{"formula": "SnSi3O8", "sg": "Immm", "xc": "MACE-MPA-0+D3(BJ) (machine-learned potential)", "bulk modulus [GPa]": 262}
{"formula": "diamond (C)", "xc": "PBE", "bulk modulus [GPa]": 430, "expt.": "bulk modulus 446 GPa (diamond)"}
{"formula": "Ti₅W₃ intermetallic", "sg": "Im3̄m, No. 229", "xc": "EAM (force field)", "bulk modulus [GPa]": 198}
{"formula": "Ba₂SrTi₃O₉ (barium strontium titanium oxide)", "sg": "P3̄m1, No. 164", "xc": "MACE-MPA-0 (machine-learned potential)", "bulk modulus [GPa]": 173}
{"formula": "Cd₃SSeTe", "sg": "P3m1, No. 156", "xc": "PBE+D3", "bulk modulus [GPa]": 48}
{"formula": "NiTe₂ (nickel telluride)", "sg": "P6₃/mmc, No. 194", "xc": "LDA", "bulk modulus [GPa]": 49, "expt.": "NiTe2 (P-3m1): bulk modulus 53.3 GPa (synchrotron powder XRD at room temperature)"}
{"formula": "ScGe2SbS5", "sg": "P3m1", "xc": "LDA", "bulk modulus [GPa]": 57}
{"formula": "NaNbO3", "sg": "R3c", "xc": "PBE", "bulk modulus [GPa]": 101, "expt.": "NaNbO3 (Pbcm): bulk modulus 157.5 GPa (298 K)"}